Simulation summary

Ge2SeTe (space group #166) (at 1 GPa) was studied in B3LYP, where its calculated bandgap energy equals 1.06 eV.

CrCdSTe (space group #156) ([1-100] axis strained uniaxially by +1%) was studied in GGA-PBEsol, where its volume per atom equals 21.1 Å³ per atom.

GeSi7 (space group #8) (at 2 GPa) was studied in GFN1-xTB (tight binding), where its volume per atom equals 21.8 Å³ per atom.

Ge2BiSbSe5 (space group #160) was studied in r2SCAN+rVV10 (remark: doubtful: the result may have an error that comes from the set-up or the analysis), where its average first-shell bond length around the Se site equals 2.868 Å.

A two-dimensional (2D) nanosheet of SnSiS2Se2 (in-plane strain: +1.5%, biaxial) was studied in MACE-MPA-0 (machine-learned potential), where its E_strain equals 5.516 meV per atom and its average in-plane stress (tensile positive) equals 1.506 N/m.

Within optB88-vdW, MnSi (space group F-43m) (remark: doubtful: it includes the strain energy of another functional's geometry) is found to have a ΔHf of 0.71 eV atom⁻¹. As measured, MnSi (P213) has a formation enthalpy of -58.8 kJ/mol (298 K).

trigonal selenium (space group #154) (+1.6% equibiaxial strain in (0001), other strain components zero) was studied in PBE+D3(BJ), where its minimum optical phonon frequency ω_min at the Γ point (imaginary modes negative) equals 119.4 cm^-1.

Sr2SbVO6 (space group #6) ([100] axis strained uniaxially by -2%) was studied in GGA-PBE, where its longest Sr–X distance (X = first-shell neighbor) equals 2.880 Å and its mean transverse normal strain equals 0.770 %.

Within MACE-MPA-0 (machine-learned potential), magnesium titanate (space group #99) (at 10 GPa) is found to have a volume per atom of 11.6 Å³ per atom. In experiments on MgTiO3 (R-3) at ambient pressure, the volume is 10.25 Å³/atom (diffraction).

Within GGA-PBE, IrCo2CuAl2 (space group P-4m2) (remark: doubtful: it includes the strain energy of another functional's geometry) is found to have a ΔHf of 0.10 eV atom⁻¹.

Within GFN1-xTB (tight binding), γ-Si3N4 (space group Fd-3m) (-1.6% biaxial strain in the (001) plane) is found to have a calculated bandgap energy of 4.52 eV. In the lab, unstrained Si3N4 (γ, spinel, Fd-3m) shows a band gap of 5.05 eV (direct).

Within r2SCAN+rVV10, Ba2ZrPbO6 (space group #225) (-1.5% biaxial strain parallel to (111)) is found to have a CBM effective mass of 0.38 m_0.

Within PBE+D3(BJ), InGaSe2 (space group #187) (+0.8% biaxial strain parallel to (0001)) is found to have a CBM effective mass of 0.07 m_0.

Within GGA-PBEsol, lanthanum copper oxyselenide (space group #129) ([100] axis strained uniaxially by +1%) is found to have an E_strain of 0.719 meV per atom and a tension-positive uniaxial stress of 1.382 GPa.

Within DFT-LDA, Fe2SSe (space group P4mm) is found to have a DOS within ~0.2 eV of EF of 0.639 states/eV per atom and a ⟨vF⟩ of 2.750 10⁵ m/s.

Within DFT-LDA, WMo2 (space group #69) ([001] axis strained uniaxially by -1%) is found to have a DOS within ~0.2 eV of EF of 0.548 states/eV per atom and a ⟨vF⟩ of 7.780 10⁵ m/s.

Zn4SSeTe2 (space group #6) (at 1.5 GPa) was studied in GGA-PBE (remark: doubtful), where its hole conductivity effective mass (directional harmonic mean) equals 0.417 m_0.

Al2PAs (space group #160) (-1.5% [1-100] uniaxial strain, lateral dimensions fixed) was studied in r2SCAN+D3(BJ), where its E_strain equals 2.486 meV per atom and its tension-positive uniaxial stress equals -2.464 GPa.

Co4GeSi (space group #187) was studied in AM05 (remark: doubtful: it includes the strain energy of another functional's geometry), where its ΔHf equals -0.32 eV atom⁻¹.

Within Tersoff (force field), Si7C (space group P3m1) (-1.6% uniaxial strain along [11-20]) is found to have a volume per atom of 17.3 Å³ per atom.

Within DFT-LDA, heazlewoodite-type trinickel diselenide (-0.5% biaxial strain parallel to (0001)) is found to have a volume per atom of 14.3 Å³ per atom. In the lab, unstrained Ni3Se2 (R32) shows a volume of 15.21 Å³/atom (diffraction).

WMoS2Se2 (space group #156) was studied in HSE06@PBE, where its calculated bandgap energy equals 1.16 eV. Experiment gives WMoS2Se2 (alloy, P63/mmc) an optical gap of 1.74 eV (nanostructure, UV-Vis absorbance).

InGaN2 (space group #156) (-2% biaxial strain parallel to (0001)) was studied in GGA-PBEsol, where its minimum optical phonon frequency ω_min at the Γ point (imaginary modes negative) equals 100.6 cm^-1.

Within SevenNet-l3i5 (machine-learned potential), ZrSnTe4 (space group #115) is found to have a volume per atom of 32.5 Å³ per atom.

TiPdGe (space group #189) was studied in GGA-PBEsol, where its ΔHf equals -0.75 eV atom⁻¹.

Within r²SCAN, hexagonal YGaO3 (space group P63cm) is found to have a ΔHf of -3.00 eV atom⁻¹.

Within DFT-LDA, a two-dimensional (2D) nanosheet of Ge2PBr (+2.4% uniaxial strain along the shortest lattice vector, other dimensions fixed) is found to have a hole conductivity effective mass (directional harmonic mean) of 0.322 m_0.

Within HSE06@PBE, a sheet of In5GaSe6 (remark: doubtful) is found to have a CBM depth below vacuum of 4.28 eV.

Within PET-OMat-S (machine-learned potential), Ga4PAs2Sb (space group #25) is found to have a GH of 36.88 GPa, a Young's modulus (Voigt–Reuss–Hill average) of 91.11 GPa, a Voigt-Reuss-Hill Poisson ratio ν_VRH of 0.235, an estimated Vickers hardness (empirical correlation) of 5.569 GPa, a polycrystalline P-wave velocity of 4.646 km s⁻¹ and a speed of sound (shear waves, polycrystal) of 2.734 km s⁻¹.

Within GFN1-xTB (tight binding), Sn2GeSi5 (space group #160) (+2% equibiaxial strain in (100), other strain components zero) is found to have an E_strain of 9.564 meV per atom and a mean in-plane stress (negative in compression) of 2.959 GPa.

Within PET-OMat-S (machine-learned potential), TaRuCN (space group #156) is found to have a minimum optical phonon frequency ω_min at the Γ point (imaginary modes negative) of 35.45 cm^-1.

AgCu2In (space group #216) (at 6 GPa) was studied in GGA-PBE, where its DOS within ~0.2 eV of EF equals 0.267 states/eV per atom and its ⟨vF⟩ equals 12.88 10⁵ m/s.